Calculated properties

In the lab, SiO2 (P6222) at ambient pressure shows a volume of 13.23 Å³/atom (diffraction). When SiO$_2$ (space group P6$_2$22) (at 5 GPa) is calculated with PBE+D3(BJ), the V/N is 13 A^3/atom.